Simulation summary

In experiments on SiS2 (bulk chain structure of edge-sharing tetrahedra, Ibam) at ambient pressure, the highest zone-centre phonon is 630 cm⁻¹ (Raman). When orthorhombic SiS2 (Ibam) (at 8 GPa) is calculated with PBE+D3(BJ) (remark: without LO-TO splitting), the top zone-centre optical mode is 643 1/cm.
When Li6F5Br (P2/m, monoclinic) (at 6 GPa) is calculated with LDA, the calculated energy gap is 3.42 eV.
When Mn3TeO6 (R-3, rhombohedral) is calculated with PBE0 (remark: not the ground state), the largest on-site spin moment is 4.578 μB.
When CrMoO6 (P21/m, monoclinic) is calculated with r²SCAN, the calculated energy gap is 1.64 eV.
We ran GGA-PBE on MoMn3O8 (P2/m, monoclinic) and found that its magnetic moment per atom is 0.28 Bohr magnetons per atom.
When CaHgBi (F-43m, cubic) (on the lattice of CaAuBi) is calculated with r²SCAN, the lowest zone-center optical phonon frequency (negative if imaginary) is 103.5 1/cm.
When Al2TiO5 (Cmc21, orthorhombic) is calculated with optB88-vdW, the calculated energy gap is 3.33 eV.
When B6P (R-3m) is calculated with LDA, the lowest zone-center optical phonon frequency (negative if imaginary) is 331.8 1/cm.
When Sn2CGe (R3m) is calculated with SevenNet-l3i5 (machine-learned potential), the lowest zone-center optical phonon frequency (negative if imaginary) is 34.18 1/cm.
We ran LDA on WTa3O8 (Cm, monoclinic) (at 6 GPa) and found that its electronic DOS in a window of about ±0.4 eV centered on the Fermi energy is 0.238 states/eV per atom.
When InAl3O6 (R3, rhombohedral) (+2.4% biaxial strain in the (0001) plane) is calculated with HSE06@PBE, the calculated min. direct gap is 5.049 eV.
In the lab, WS2 (R3m) shows a volume of 17.74 Å³/atom (diffraction). We ran GFN1-xTB (tight binding) on 3R-WS2 (R3m, rhombohedral) and found that its volume is 17.0 Å^3/atom.
We ran MACE-MPA-0 (machine-learned potential) on Bi2LuAlO6 (P4/mmm, tetragonal) (remark: without LO-TO splitting) and found that its top zone-centre optical mode is 776 1/cm.
When NaBiF2Br2 (P4mm, tetragonal) is calculated with HSE, the calculated energy gap is 2.42 eV.
When ScF3 (Pm-3m) is calculated with r2SCAN+SOC, the vL (polycrystal) is 7.831 km/s, the transverse elastic wave velocity in the polycrystal is 4.122 km/s and the Debye temperature from elastic constants is 538.9 K.
When WGe2 (I4/mmm, tetragonal) (-0.5% biaxial strain in the (100) plane) is calculated with CHGNet 0.3.0 (machine-learned potential) (remark: without LO-TO splitting), the top zone-centre optical mode is 211 1/cm.
As measured, BiFeO3 (perovskite) has a saturation moment per atom of 0.01 μB (in a saturating field, 5 K, weak ferromagnetism of canted antiferromagnet, epitaxial film, SQUID magnetometry). We ran HSE on R-phase BiFeO3 (at 3 GPa) and found that its magnetic moment per atom is 0.00 Bohr magnetons per atom.
When Sn3GeO8 (P2, monoclinic) is calculated with GGA-PBEsol (remark: doubtful), the hole effective mass (harmonic mean over directions) is 2.398 m0.
We ran rev-vdW-DF2 on Ge2Au2Te5 (P-3m1, trigonal) and found that its lowest zone-center optical phonon frequency (negative if imaginary) is -37.46 1/cm.
When Pd2Si (P63/mmc) (at 20 GPa) is calculated with r²SCAN, the electronic DOS in a window of about ±0.2 eV centered on the Fermi energy is 0.373 states/eV per atom.
As measured, unstrained GeTe (rhombohedral, R3m) has a highest zone-centre phonon of 122 cm⁻¹ (A1 mode, Raman). When α-GeTe (R3m, rhombohedral) (+2% biaxial strain in the (0001) plane) is calculated with GGA-PBE (remark: without LO-TO splitting), the top zone-centre optical mode is 131 1/cm.
When SrCuSb (P63/mmc, hexagonal) is calculated with revPBE (remark: doubtful: the gap is so narrow that the bands may be crossed or inverted), the calculated min. direct gap is 0.628 eV.
Measurements on unstrained CuInO2 (R-3m) find a volume of 13.60 Å³/atom (diffraction). When delafossite CuInO2 (R-3m, rhombohedral) (-3% uniaxial strain along [0001]) is calculated with PET-OMat-S+D3(BJ) (machine-learned potential), the volume is 13.8 Å^3/atom.
When In4AlP5 (R3m, rhombohedral) (-3% biaxial strain in the (0001) plane, other dimensions held) is calculated with LDA, the strain-induced change in total energy is 25.60 meV per atom and the average in-plane stress (tensile positive) is -6.099 GPa.
When In3GaO6 (R32, rhombohedral) is calculated with SevenNet-0+D3(BJ) (machine-learned potential), the volume is 12.2 Å^3/atom.
When CsRbPb2I6 (P4/mmm, tetragonal) (at 3 GPa) is calculated with GGA-PBEsol, the volume change is -12.00 %.
When YFeAl (Amm2) is calculated with GGA-PBE, the volume is 18.1 Å^3/atom.
When a 2D sheet of Mn2VSbTe5 is calculated with MS2, the magnetic moment per atom is 1.30 Bohr magnetons per atom.
As measured, unstrained AlAs (F-43m) has a volume of 22.67 Å³/atom (diffraction). When zinc-blende AlAs (-0.5% biaxial strain in the (001) plane) is calculated with WC, the volume is 22.8 Å^3/atom.
We ran GGA-PBE on Mg2TiGeO6 (R3) and found that its theoretical density is 4.265 g/cm^3, its mean nearest-neighbour (NN) spacing is 1.918 Å, its unit-cell parameter a is 5.065 Å, its c-axis lattice parameter is 13.94 Å and its average of the 6 shortest interatomic distances from the Ti site is 1.992 Å.
When CaCu3Pt4O12 (Im-3, cubic) is calculated with GGA-PBEsol, the calculated energy gap is 0.00 eV.
We ran HSE03 on TaNbTe8 (P422) and found that its calculated energy gap is 0.00 eV.